Task: estimate the r²SCAN+rVV10 result for C2NbTi (P4/mmm).
Answer: volume 10.7 Å³ per atom

Task: estimate the PET-OMAD-S (machine-learned potential) result for YPd5Se (P4/mmm) (-1.5% uniaxial strain along [001]).
Answer: volume 16.7 Å³ per atom

Task: estimate the r²SCAN+D3(BJ) result for AgAuGa2O4 (C2).
Answer: volume 15.2 Å³ per atom

Q: What does DFT (PBEsol) give for ClCsO3 (R3m)?
A: The volume is 19.3 Å³ per atom.
When it is measured, the volume is 19.67 Å³/atom (298 K, diffraction).

Q: What does rev-vdW-DF2 give for AgO5Te2 (C2/c) (+0.8% biaxial strain in the (001) plane)?
A: The volume is 15.2 Å³ per atom.

Task: estimate the r2SCAN meta-GGA result for Co2AuAl4 (Imm2).
Answer: volume 13.5 Å³ per atom

Task: estimate the HSE06 hybrid DFT result for Ni3Pt4Cu (P4/mmm) (+2% uniaxial strain along [001]) (remark: doubtful).
Answer: volume 13.7 Å³ per atom

Q: What does DFT (PBEsol) give for double perovskite Ba2NbO6Sc?
A: The volume is 13.7 Å³ per atom.

Q: What does PET-OMAD-S (machine-learned potential) give for L10 RhV (at 3 GPa)?
A: The volume is 13.0 Å³ per atom.
In the lab, RhV (P4/mmm) at ambient pressure shows a volume of 13.58 Å³/atom (diffraction).

Q: What does HSE06 hybrid DFT give for ordered Mg0.375Hg0.625S (R3m)?
A: The volume is 24.7 Å³ per atom.

Task: estimate the rVV10 result for C11H12FIN4O3 (P1).
Answer: volume 9.9 Å³ per atom
In the lab, C11H12FIN4O3 (P1) shows a volume of 10.30 Å³/atom (293 K, diffraction).

Task: estimate the HSE06 hybrid DFT result for Hf5Fe4Cu (P4/mmm).
Answer: volume 15.7 Å³ per atom

Q: What does HSE06+D3 give for ordered GaSe0.75S0.25 (P63mc) (at 4.5 GPa)?
A: The volume is 21.6 Å³ per atom.

Task: estimate the r2SCAN meta-GGA result for ordered Cd0.8Zn0.2S (R3m) (+1.6% biaxial strain in the (0001) plane).
Answer: volume 24.7 Å³ per atom

Q: What does DFT (PBEsol) give for NiF3 (Pm-3m)?
A: The volume is 12.6 Å³ per atom.

Task: estimate the MACE-MPA-0 (machine-learned potential) result for Ti2TaV3C4 (P-3m1) (at 12 GPa).
Answer: volume 11.1 Å³ per atom

Task: estimate the HSE06 hybrid DFT result for Cd4OS3 (Pmn21).
Answer: volume 23.0 Å³ per atom

Q: What does HSE06+D3 give for LaZnGeI (R-3m) (+1.2% biaxial strain in the (0001) plane)?
A: The volume is 30.0 Å³ per atom.

Task: estimate the GAM result for MgSSe4Zn4 (I-4m2).
Answer: volume 24.5 Å³ per atom

Q: What does r2SCAN meta-GGA give for BGaZr2 (R-3m) (+1% biaxial strain in the (11-20) plane)?
A: The volume is 18.0 Å³ per atom.

Task: estimate the r²SCAN+rVV10 result for AuCu4In (Cmmm).
Answer: volume 13.8 Å³ per atom

Q: What does MACE-MPA-0 (machine-learned potential) give for Ti2Rh2Co2ZnAl (Imma)?
A: The volume is 13.3 Å³ per atom.

Task: estimate the DFT (PBEsol) result for Co2GeNb2Si (Pmc21) (at 12 GPa).
Answer: volume 12.8 Å³ per atom

Q: What does SG4 give for H6IrKLi2 (P-3m1)?
A: The volume is 13.0 Å³ per atom.

Task: estimate the rigid-ion Morse (force field) result for Mg2O6TiZr (R3).
Answer: volume 11.0 Å³ per atom

Task: estimate the DFT-LDA result for δ-tantalum(III) nitride.
Answer: volume 10.2 Å³ per atom
As measured, TaN (P6/mmm) has a volume of 11.31 Å³/atom (diffraction).

Task: estimate the DFT (PBEsol) result for BeHgZnCdS4 (Cm).
Answer: volume 20.4 Å³ per atom

Q: What does DFT (PBEsol) give for In3Ga2As3Sb2 (Imm2)?
A: The volume is 28.4 Å³ per atom.

Q: What does DFT (PBEsol) give for CoMoNb (P3m1)?
A: The volume is 14.5 Å³ per atom.

Task: estimate the PET-OMat-S (machine-learned potential) result for GeSi3Sn2 (P3m1) (-3% biaxial strain in the (0001) plane).
Answer: volume 24.8 Å³ per atom

Q: What does r2SCAN meta-GGA give for RhSn4 (P3121) (+1% biaxial strain in the (11-20) plane)?
A: The volume is 23.6 Å³ per atom.

Q: What does rev-vdW-DF2 give for TaSe2 (R-3m)?
A: The volume is 22.2 Å³ per atom.
As measured, TaSe2 (P63/mmc) has a volume of 21.67 Å³/atom (diffraction).